Computed values

WMoPt4 [P4/mmm], +1.6% uniaxial strain along [001] / DFT-PBEsol / volume: 15.1 Å³/atom
PdCd [Pnma] / PET-MAD-S 1.6 (machine-learned potential) / volume: 17.0 Å³/atom; vs observed: PdCd (P4/mmm): volume = 16.64 Å³/atom (diffraction)
LaTlSTe [No. 160] / MACE-MPA-0 (machine-learned potential) / volume: 34.2 Å³/atom
Na₂PdH₆ [No. 225] / MS1 / volume: 10.7 Å³/atom